When GeSi3C3Sn (Cm) is calculated with SevenNet-0 (machine-learned potential), the E_form is 0.23 eV atom⁻¹. When Al3BSb2As2 (No. 38) is calculated with SevenNet-0 (machine-learned potential), the E_form is -0.08 eV atom⁻¹. When roquesite (CuInS2) is calculated with DFT-LDA, the E_form is -0.59 eV atom⁻¹. In the lab, it shows a formation enthalpy of -222 kJ/mol (give or take 0.034, from 902 to 1,110 K, by Knudsen-cell mass spectrometry). We ran r2SCAN+D3(BJ) on Ba4Nb2O9 (No. 176) and found that its E_form is -3.17 eV atom⁻¹. We ran HSE06 hybrid DFT on Y2Zn6Mg (No. 164) (remark: doubtful: it includes the strain energy of another functional's geometry) and found that its E_form is -0.27 eV atom⁻¹. We ran r2SCAN meta-GGA on ScRh2Cu (P4/mmm) and found that its E_form is -0.57 eV atom⁻¹. When Cu5PdSn2 (No. 139) is calculated with vdW-DF-cx (remark: doubtful: it includes the strain energy of another functional's geometry), the E_form is -0.05 eV atom⁻¹. We ran DFT-LDA on CdGa3 (No. 123) and found that its E_form is 0.06 eV atom⁻¹. We ran r2SCAN meta-GGA on Ba2Ir2CuRhB4 (C222) and found that its E_form is -0.41 eV atom⁻¹. We ran HSE06 hybrid DFT on BaAg2SnS4 (I222) and found that its E_form is -0.90 eV atom⁻¹. When ZrTiSe3Te (P3m1) is calculated with r2SCAN+rVV10, the E_form is -1.32 eV atom⁻¹. When RuIrGa2 (P4/mmm) is calculated with AM05, the E_form is -0.42 eV atom⁻¹.